Calculated properties

DFT-PBE gives TiMoCoAl5 (P4/mmm) a volume of 14.7 Å³/atom. PET-OMat-S (machine-learned potential) predicts that YSc2AlN4 (C2/m) has a volume of 11.7 Å³/atom. DFT-PBE predicts that Ni5Au2 (C2/m) (under biaxial strain of -2% in the (001) plane) has a volume of 12.7 Å³/atom. PET-OMat-S+D3(BJ) (machine-learned potential) gives ordered Sb2S0.5Te2.5 (Pm) (-1.5% strain applied along the [001] axis) a volume of 30.3 Å³/atom. PET-OMat-S (machine-learned potential) predicts that GeSi3C3Sn (Pm) (under biaxial strain of -2.4% in the (010) plane) has a volume of 13.8 Å³/atom. As measured, Mn (I-43m) has a volume of 12.20 Å³/atom (diffraction). MACE-MPA-0 (machine-learned potential) gives Mn (Im-3m) (remark: not the ground state) a volume of 11.0 Å³/atom. PET-OMAD-S (machine-learned potential) predicts that GeSi13 (R3) has a volume of 20.2 Å³/atom. DFT (LDA) gives YGa2N3 (P3m1) a volume of 13.1 Å³/atom. In the lab, NiGe (Pnma) shows a volume of 13.40 Å³/atom (diffraction). DFT-PBE gives NiGe (Pm-3m) a volume of 13.1 Å³/atom. DFT-PBEsol predicts that Ti5C2N3 (R-3m) has a volume of 9.5 Å³/atom. DFT-r2SCAN predicts that ordered Ta0.6Nb0.4C (C2/m) has a volume of 11.2 Å³/atom. SevenNet-l3i5+D3(BJ) (machine-learned potential) gives Mo4SSe7 (P3m1) (+0.8% biaxial strain in the (0001) plane) a volume of 19.9 Å³/atom. PBE+D3 gives MgZnSn2O6 (R3) (under biaxial strain of +3.6% in the (0001) plane) a volume of 12.4 Å³/atom. When unstrained Na2Se (Fm-3m) is measured, the volume is 26.31 Å³/atom (diffraction). DFT-PBEsol gives antifluorite Na2Se (Fm-3m) (+1% uniaxial strain along [001]) a volume of 26.0 Å³/atom. optB88-vdW gives RuMoN2 (R-3m) a volume of 10.1 Å³/atom. PET-OMAD-S (machine-learned potential) gives Pt2Ni6GeSi7 (Pm) a volume of 12.8 Å³/atom.